First-principles data

We ran r2SCAN+rVV10 on Gd₂SBr₂ in R3̄m, #166 and found that its magnetization M is 0.00 μ_B/atom.
When cubic potassium aluminate is calculated with r2SCAN+rVV10, the magnetization M is 0.00 μ_B/atom.
When TlSnTe2 in P-3m1 is calculated with r2SCAN+rVV10, the magnetization M is 0.00 μ_B/atom.
When a H interstitial defect in Cd₂Ta₂O₇ (cadmium pyrotantalate) in Fd3̄m, #227 is calculated with the study of a defect (r2SCAN, against HSE06's band edges), the defect formation energy (DFE) with E_F at the center of the band gap, under defect-favoring growth conditions is -0.44 eV.
When the (221) surface of VNi2Ir in P4/mmm is calculated with r2SCAN meta-GGA, the γ_surf is 2.77 J/m^2.
We ran HSE06 hybrid DFT on ZnCN2 in R-3m and found that its computed band-gap energy is 3.41 eV. Experimentally, ZnCN2 (I-42d) has a band gap of 4.32 eV (indirect gap).
We ran r2SCAN meta-GGA on a (0001) slab of Zr₆FeBi₂ in P6̄2m, #189 and found that its γ_surf is 1.49 J/m^2.
When La₅Sn₂Te₂ in Cmce, #64 is calculated with r2SCAN meta-GGA, the K_0 is 50 GPa.
When rock-salt YBi in Fm-3m is calculated with r2SCAN+rVV10, the magnetization M is 0.00 μ_B/atom.
We ran DFT (PBEsol) on Hf6Al2N in Fm-3m and found that its theoretical density is 11.56 g cm⁻³, its decomposition energy (negative if stable) is 89 meV/atom and its electronic density of states at the Fermi level N(E_F) is 1.00 per eV per atom.
We ran r2SCAN meta-GGA on a neutral N vacancy in Zr2N in P-3m1 and found that its change in total supercell magnetisation on introducing a vacancy is -5.15 μB.
When alpha-niobium subcarbide in Pnma, #62 (temperature: 1600) is calculated with PET-MAD, the max(α_a, α_b, α_c) − min(α_a, α_b, α_c) for 300–1600 K (MD, universal ML potential) is 3.8 ppm/K.
We ran r2SCAN meta-GGA on In3GaO6 in Ia-3 and found that its mean specific surface energy of the Wulff polyhedron is 0.97 J/m^2, its fraction of the Wulff shape covered by the predominant {hkl} family is 98 %, its equilibrium crystal shape (ECS) flatness is 1, its elongation of the Wulff polyhedron is 1, its particle sphericity from the Wulff construction is 0.85 and its formation energy ΔE_f for a 5 nm crystallite is -1.768 eV atom⁻¹.
We ran r2SCAN+U on Ti₂VO₄ in Imma, #74 and found that its E_form is -2.79 eV atom⁻¹.
When CoZr₃₁N₃₂ in Pm3̄m, #221 is calculated with r2SCAN meta-GGA, the E_form is -1.88 eV atom⁻¹.
When a Na interstitial defect in ordered Hg₀.₂₅Zn₀.₇₅O in Pmn2₁, #31 is calculated with r2SCAN meta-GGA, the volume occupied by a single inserted Na atom is 9.0 Å3 and the net cell magnetic moment change ΔM for one added Na atom is 0.00 μB.